formula, space group, case, method, valence band maximum below the vacuum level [eV], measured
Al₃PAs₂ (010) surface, "Imm2, #44", 12.0 Å slab, HSE06@PBE, 5.8, -
calcium wolframate (CaWO₄), "I4₁/a, #88", "(001) surface, 8.6 Å slab", SCAN, 8.0, -
ordered Cd₀.₅Zn₀.₅S (112̄0) surface, "P3m1, #156", 3.9 Å slab, PBEsol, 6.3, -
β-BaZn₂P₂ (100) surface, -, 7.9 Å slab, AM05, 3.6, "BaZn2P2 (I4/mmm): ionisation energy = 4.9 eV (powder, photoelectron yield spectroscopy)"